monoclinic Cu5S (space group C2/m, #12) | r2SCAN | Debye temperature derived from elastic moduli: 272.5 K
orthorhombic HfO4Sn (space group Pmn21, #31), +2% uniaxial strain along [001] | r2SCAN | maximum distance from O to its first-shell neighbors: 2.093 Å | mean lateral strain ε_lat: -0.742 %
PtPdCo3 (space group Imm2) | HSE06 | density of states N(E) averaged over approximately EF ± 0.2 eV: 0.321 states/eV per atom | spin polarization P close to the Fermi level: -25.14 % | maximum site-projected spin moment: 2.239 μ_B
tetragonal C4H12Cl2CuN20 (space group P4nc, #104) | r2SCAN+D3(BJ)-ATM | volume per atom: 10 Å^3/atom [experiment: volume 10.27 Å³/atom (294 K, diffraction)]
trigonal Bi2P2ScTi3 (space group P3m1, #156) | PET-MAD-S 1.6 (machine-learned potential) | E_form: -1.0 eV/atom
orthorhombic AlCo3IrTi3 (space group C2221, #20) | r2SCAN | volume per atom: 13 Å^3/atom
orthorhombic In2Se (space group Fmm2, #42), on the lattice of In2Te | vdW-DF3-opt1 | density of states N(E) averaged over approximately EF ± 0.2 eV: 0.152 states/eV per atom | average Fermi velocity: 5.504 10⁵ m/s
monoclinic HfO5W (space group C2/m, #12), Cm order with 86% unlike pairs | SevenNet-0 (machine-learned potential) | polycrystalline transverse sound velocity: 3.004 km s⁻¹ | Debye temperature derived from elastic moduli: 412.0 K
ZnLuAlSe4 (space group I-4) | PBEsol | VRH shear modulus G: 7.66 GPa | Young's modulus (Voigt–Reuss–Hill average): 20.68 GPa | c11: 54.10 GPa | c12: 21.79 GPa | c13: 27.92 GPa
rhombohedral Cs3F3O3Te (space group R3, #146) | HSE06 | computed band gap Eg: 4.7 eV
Ta4Ag (space group I4/m) | r2SCAN+SOC | E_form: 0.2 eV/atom
Cu3Au-type Cu3Pd, +0.75% uniaxial strain along [110] | OFR2 | volume per atom: 12 Å^3/atom [experiment: unstrained Cu3Pd (Pm-3m): volume 12.56 Å³/atom (diffraction)]